Simulation summary

crystal & symmetry & method & volume [Å³/atom] & experiment \\
\hline
Ga4BeNiNa2As3 & R3m & GGA-PBEsol & 19 & - \\
W2V2O11 & R-3m & r2SCAN+U & 14 & - \\
GaTi7C8 & Fm-3m & r²SCAN & 10 & - \\
Ca4PtO6 & R-3c & r²SCAN & 13 & volume = 12.87 Å³/atom (296 K, diffraction) \\
AuLaO2 & P63/mmc & r²SCAN & 19 & - \\
GaCd2CuTe4 & I-4 & r2SCAN+rVV10 & 30 & - \\
Ti6LiN8 & Fm-3m & r²SCAN & 10 & - \\
InIr2Dy2 & P4/mbm & r²SCAN & 21 & - \\
Sn2Be12O15 & P3m1 & r²SCAN & 8 & - \\
LiInS2 & R-3m & r²SCAN & 19 & LiInS2 (Pna21): volume = 22.43 Å³/atom (diffraction) \\
Ti4AlSi2N8 & R3m & GGA-PBEsol & 10 & - \\
CuTe2 & Pa-3 & DFT-LDA & 22 & - \\
Li3GeSb3Te7 & P3m1 & r²SCAN & 30 & - \\
AlBiCl6 & R3 & r²SCAN & 28 & AlBiCl6 (P21/c): volume = 29.79 Å³/atom (diffraction) \\
Li5In10As & P4/mmm & r2SCAN+rVV10 & 22 & - \\
BiPd2ScLaSb & P-4m2 & r²SCAN & 25 & - \\